Computed values

Rh$_2$NiAl$_3$ (101) surface (P4/mmm), 11.2 Å film; HSE06; electronic DOS in a window of about ±0.2 eV centered on the Fermi energy: 0.314 states/eV per atom
AgSbSe3 (C2/m), (100) surface, 6.8 Å film; PBEsol; electron work function: 5.17 eV
tin monosulfide (I4/m); rev-vdW-DF2 (remark: doubtful: it includes the strain energy of another functional's geometry); formation energy: -0.47 eV per atom [experiment: SnS (Pnma): formation enthalpy = -105 kJ/mol, or -0.544 eV/atom]
BaSc$_2$S$_3$ (11$\bar{2}$0) surface (P$\bar{3}$m1), 9.5 Å film; r2SCAN; surface energy γ: 0.82 J m-2
La$_3$CoSn (Pm$\bar{3}$m); PBEsol; cell parameter a: 5.209 Å
Fe2GaSi (P4/mmm), In substituting for Si, 1 in 8; r2SCAN (remark: doubtful: the cells may be in different spin or electronic states, so their differences needn't come from the stated change); cell parameter a: 2.848 Å; lattice parameter c: 5.668 Å; average distance from the impurity site to the 8 nearest atoms: 2.547 Å; lattice volume change on a per-atom basis: 5.765 %
Sc$_3$PtC (Imma), neutral scandium antisite on the platinum site (Sc$_{Pt}$), 30-atom cell, from the pure elements; r2SCAN; energy of formation: 3.71 eV
beta-aluminum titanate (Cmcm); r2SCAN; formation energy: -3.35 eV per atom [experiment: formation enthalpy = -2607 kJ/mol, or -3.3775 eV/atom (298 K)]
Y$_8$FeSb$_3$Te$_4$ (R$\bar{3}$m); r2SCAN; cell parameter a: 8.634 Å; lattice parameter c: 21.64 Å; crystal density: 5.857 g/cm³; mean nearest-neighbour distance: 2.943 Å; average distance from Te to its 6 nearest neighbors: 3.197 Å
PdPtGe (100) surface (P4/nmm), 5.7 Å film; r2SCAN+SOC; computed energy gap: 0.00 eV
VS$_2$N$_3$Br$_2$ (P$\bar{1}$), neutral sulfur-site vacancy (v$_{S}$) (site 1 of 2), 32-atom cell; HSE06+D3(BJ) (remark: doubtful: differences from other cells or methods may come from unequal k-meshes, smearings or other settings); largest on-site spin moment: 1.473 μB
AlB$_2$N$_3$ (P6$_3$mc); rSCAN; computed largest spacing between adjacent energy levels near the Fermi level: 4.527 eV; computed gap between the highest occupied and lowest unoccupied levels: 4.527 eV
Al$_2$SiSe (I$\bar{4}$2d); RPA@r2SCAN; formation energy: -0.45 eV per atom
MnCo5Ga2 (I4/mmm), (100) surface, 4.0 Å film; HISS (remark: doubtful); electron work function: 4.24 eV
indium sulfide (010) surface (Fddd), 8.0 Å film; PBEsol; IP: 5.93 eV
PdNi$_3$B$_2$ (110) surface (Fmm2), 5.6 Å film; vdW-DF (remark: doubtful: it includes the strain energy of another functional's geometry); surface energy γ: 1.70 J m-2
V$_2$WRh (110) surface (P4/mmm), 8.6 Å film; LDA; electron work function: 4.65 eV
U2Ni2In (P4/mbm), (100) surface, 11.2 Å film; PBEsol+SOC (remark: doubtful); electron work function: 3.39 eV
InHS (P-1), Sb substituting for S, 1 in 8; LDA (remark: doubtful: it includes the strain energy of another functional's geometry); ΔE$_{sub}$: 2.54 eV
CaHCl2 (P-1), Te substituting for Cl (site 1 of 2), 1 in 20; HSE06; computed largest spacing between adjacent energy levels near the Fermi level: 3.571 eV; computed gap between the highest occupied and lowest unoccupied levels: 1.453 eV; total spin moment per cell: 1 μB
VPt$_3$S$_8$ (P$\bar{3}$m1), niobium on the platinum site (Nb$_{Pt}$) (site 1 of 2), 1 in 9; vdW-DF-cx; electronic DOS in a window of about ±0.4 eV centered on the Fermi energy: 0.445 states/eV per atom; largest on-site spin moment: 1.174 μB
Ag$_2$Cu (C2/m); PBEsol; electronic DOS in a window of about ±0.4 eV centered on the Fermi energy: 0.293 states/eV per atom
TiTa2Ge2 (P4/mbm), (100) surface, 13.4 Å film; PBEsol; surface energy γ: 2.62 J m-2
Mg3TiRh4 (P4/mmm), Au substituting for Rh, 1 in 16; HSE06; ΔE$_{sub}$: 0.23 eV
TaNb2Co9, (0001) film, about 12 Å thick (on the ordered crystal's own axes); PBEsol; magnetization M: 0.47 μB per atom
Fr$_2$MoOCl$_5$ (I4mm), neutral native chlorine interstitial (Cl$_{i}$), 36-atom cell; r2SCAN+rVV10 (remark: doubtful: the moment doesn't fit the electron count, so bands are partly filled on this k-mesh); computed largest spacing between adjacent energy levels near the Fermi level: 1.137 eV; computed gap between the highest occupied and lowest unoccupied levels: 0.000 eV
Sn$_5$STe$_4$ (11$\bar{2}$0) surface (R$\bar{3}$m), 8.8 Å film; PET-MAD-S 1.6 (machine-learned potential); surface energy γ: 0.19 J m-2
Pt$_5$GaP (P4/mmm), silver on the gallium site (Ag$_{Ga}$), 1 in 4; r2SCAN; electronic DOS in a window of about ±0.4 eV centered on the Fermi energy: 0.321 states/eV per atom
orthorhombic tungsten monoboride, carbon on the boron site (C$_{B}$), 1 in 14; SevenNet-0 (machine-learned potential); ΔE$_{sub}$: 1.77 eV
Ba8SiGeBr8 (P-1); HSE06; formation energy: -1.85 eV per atom
MgZn$_4$O$_5$ (Immm); HISS; computed smallest valence-to-conduction band gap at the same k-point: 4.211 eV [experiment: Zn0.8Mg0.2O (alloy, Fm-3m): smallest direct gap = 4.73 eV (film, abstract says band gap)]
1T-platinum disulfide (P$\bar{3}$m1); r2SCAN+D3(BJ); computed energy gap: 0.76 eV [experiment: band gap = 0.95 eV]